wurtzite ZnSe [P63mc], +1% biaxial strain in the (11-20) plane | PBEsol | volume 22.7 Å³/atom; vs measured: unstrained ZnSe (P63mc): volume 22.39 Å³/atom (diffraction)